Simulation summary

At the DFT (r2SCAN) level, tetragonal Ta$_5$Se$_2$ (space group I4/mmm) shows a width of the hyperbolic range of photon energy of 0.00 eV, a chroma C* of 10, a lightness L* of 76, a redness a* of -1, a yellowness b* of 10 and a least plasma energy over polarisations of 2.20 eV.
According to r2SCAN+U, orthorhombic MgVO$_3$ (space group Cmcm) (remark: without LO-TO splitting) has a top optical phonon of 993 cm⁻¹.
According to r2SCAN with independent particles and HSE06's gap, trigonal Ga$_2$TeS (space group P3m1) has a spread of the onset of absorption between polarisations of 0.00 eV, an electronic permittivity by independent particles of 7.13, a limiting solar efficiency of a film 500 nm thick of 6.6 % and an absorption coefficient at 589 nm of 0.00 per μm.
According to DFT (r2SCAN), Mg2Ru3O8 (space group C2/m) has an energy of formation of -1.6 eV per atom.
At the DFT (r2SCAN) level, Heusler Co$_2$VAl shows a volume of 12 Å³ per atom.
At the r2SCAN+U level, triclinic ferrous pyrophosphate (space group P$\bar{1}$) shows a calculated band gap of 3.5 eV.
According to DFT (r2SCAN), hexagonal Sr$_3$(BO$_3$)P (space group P6$_3$/mmc) has an energy of formation of -2.6 eV per atom.
According to DFT (r2SCAN), orthorhombic Ba$_5$NbN$_5$ (space group Pbcm) has a density of 5.77 g/cm³, an energy above competing phases of 2 meV/atom and a cohesive energy of 4.67 eV/atom.
According to AMSET without the carriers' screening of phonons (r2SCAN's bands fitted to HSE06's, with spin-orbit coupling), orthorhombic indium diiodide (space group Pnna) has a share of polar phonons in the pure crystal's scattering of holes at 600 K of 88 %, a ratio of the best axis's peak power factor with holes at 600 K by AMSET to the worst axis's at that doping of 4.6, a peak power factor with holes at 600 K by AMSET along the best axis of 0.9 μW/(cm K²), a conductivity with 10¹⁹ holes per cm³ at 600 K by AMSET of 1 S/cm and a mobility with 10¹⁹ holes per cm³ at 600 K by AMSET of 0.0 cm²/(V s).
At the DFT (r2SCAN) level, rhombohedral Fe$_5$Co$_2$ (space group R$\bar{3}$m) shows a ratio of the second-greatest to the greatest of the three principal plasma energies of 1, a share of sunlight that a flat surface absorbs of 38 %, a transmittance of daylight through a film 10 nm thick of 24 %, a plasmonic quality −ε1/ε2 at 633 nm of 0.09, a reflectance at 633 nm of 54 % and a contrast of the reflectance between polarisations at 633 nm of 3 points.
According to DFT (r2SCAN), orthorhombic Pd$_5$CuBi$_2$ (space group Pmma) has a volume of 17 Å³ per atom.
According to DFT (r2SCAN), tetragonal Sr$_3$LaSi$_8$ (space group P$\bar{4}$m2) has an energy of formation of -0.5 eV per atom.
Experiment gives CaGeO3 (perovskite, Pnma) a static permittivity of 25 (approximate, decompressed high-pressure phase, infrared reflectivity). According to DFT (r2SCAN), calcium metagermanate wollastonite (space group P$\bar{1}$) has a static permittivity of 8.
Measurements on SrTa2O6 (Pnma) find a band gap of 4.4 eV (powder, diffuse-reflection absorption spectroscopy). At the r2SCANh level, SrTa2O6 (space group Pnma) shows a calculated band gap of 4.7 eV.
At the r2SCAN+rVV10, with independent particles level, rhombohedral GaSb$_2$Te$_4$ (space group R$\bar{3}$m) shows a film's extinction coefficient k at 193 nm of 1.50 and a film's refractive index n at 193 nm of 1.25.
Experimentally, NaMnAs (P4/nmm) has a density of 4.09 g/cm³ (Cu2Sb type, measured density). According to DFT (r2SCAN), tetragonal NaMnAs (space group P4/nmm) has a density of 4.13 g/cm³, an energy above competing phases of -173 meV/atom and a cohesive energy of 3.07 eV/atom.
At the r2SCAN+U level, zincochromite (zinc chromite) (remark: without scattering by spins) shows a lattice thermal conductivity along a at 300 K by the Boltzmann equation in r2SCAN+U of 46.45 W/(m K), a lattice thermal conductivity along b at 300 K by the Boltzmann equation in r2SCAN+U of 46.45 W/(m K), a lattice thermal conductivity along c at 300 K by the Boltzmann equation in r2SCAN+U of 46.45 W/(m K), a lattice thermal conductivity in its best direction at 300 K by the Boltzmann equation in r2SCAN+U of 46.45 W/(m K) and a mean lattice thermal conductivity with one isotope of each element at 300 K by the Boltzmann equation in r2SCAN+U of 48.03 W/(m K).
According to DFT (r2SCAN), monoclinic La$_3$CoZn (space group P2$_1$/m) has a density of 6.45 g/cm³, an energy above competing phases of 82 meV/atom, a cohesive energy of 3.69 eV/atom and a states at Fermi level of 0.77 per eV per atom.
Experimentally, LiNbO3 (R3c) has an electronic permittivity of 4.5 (single crystal, at 1060 nm, square of refractive index at 1.06 um). According to hybrid DFT (HSE06), ferroelectric lithium niobate (space group R3c) has an electronic permittivity of 4.52, a lowest optical vibration at Γ of 154 cm⁻¹ and a highest vibration at Γ, with the longitudinal shift of 915 cm⁻¹.
At the hybrid DFT (HSE06) level, orthorhombic La$_2$ZrS$_5$ (space group Pnma) (temperature: 300) shows a lattice thermal conductivity along c at 300 K by the Boltzmann equation in HSE06 of 2.21 W/(m K).
At the r2SCAN+U level, monoclinic Ba$_3$Fe$_2$O$_6$ (space group P2$_1$/c) shows a largest atomic moment of 3.66 μB, a magnetisation of 0.00 T and a lead of parallel spins over the best other order of -129 meV per magnetic atom.
At the r2SCAN+DMFT at 600 K with no U on the anions level, monoclinic Hf$_2$Ti$_2$N$_3$ (space group C2/m) shows a weight of the conductivity under 0.5 eV by DMFT, as a share of the bands' of 101 %, a daylight transmittance of a metal's 10 nm film by DMFT of 25 %, a solar absorptance of a flat surface by DMFT of 44.3 %, an absorption coefficient at 5000 nm by DMFT of 33.5 per μm, a reflectance at 5000 nm by DMFT of 90 % and a paramagnet's gap in DMFT's optics of 0.0 eV.
At the DFT (r2SCAN) level, Sr5(PO4)3F (space group P63/m) shows a net moment of 0.0 μB per atom.
According to full matrix elements in PBEsol, on HSE06's bands, tetragonal BaHfN$_2$ (space group P4/nmm) has an electron mobility from full matrix elements of 84 cm²/(V s) and a hole mobility from full matrix elements of 39 cm²/(V s).
According to an optimally tuned hybrid (PBE-based), orthorhombic AlSiCN (space group Pmn2$_1$) has a calculated excess of the least direct gap over the band gap, by the optimally tuned hybrid of 0.77 eV, a tuned share of exact exchange at short range of 26.8 % and a spread of the Wannier function that it's tuned on of 1.81 Å².
According to DFT (r2SCAN), the (100) surface of ε-Ag3Sn (space group Pmmn) has a surface energy of 0.7 J/m².
According to Meep, on PBEsol, LaPtAg (space group Cmcm) (gap: HSE06, wavelength: 248, period: 100, width: 30, height: 150) has a wire-grid extinction ratio at 248 nm of 26.1 dB and a wire-grid transmittance at 248 nm of 46 %.
According to anisotropic Eliashberg theory in r2SCAN, Sc3ZrN4 (space group Cmmm) has a superconducting temperature by anisotropic Eliashberg theory in r2SCAN, with any correction for spin-orbit coupling of 0.2 K.
According to r2SCAN+rVV10, rhombohedral Zn$_4$TeSe$_3$ (space group R3m) has a density of 5.46 g/cm³, an energy above competing phases of 23 meV/atom and a cohesive energy of 2.90 eV/atom.
According to Ziman's formula (on r2SCAN's electron-phonon coupling, with PBEsol's spin-orbit correction), trigonal LiSn$_2$Te$_3$ (space group P$\bar{3}$m1) (spin-orbit: if heavy) has a rise of the phonon-limited resistivity with temperature at 300 K in r2SCAN, with any correction for spin-orbit coupling of 0.341 % per K.
According to MPB, on r2SCAN with the gap of HSE06, rock-salt MgS (space group Fm-3m) has a shortest wavelength at which a waveguide's dispersion is anomalous of 614 nm.
At the Boltzmann equation in r2SCAN level, CaCu2S2 (space group P-3m1) shows a mean width of the phonons, as a share of their frequency, at 300 K by the Boltzmann equation in r2SCAN of 9.15 %.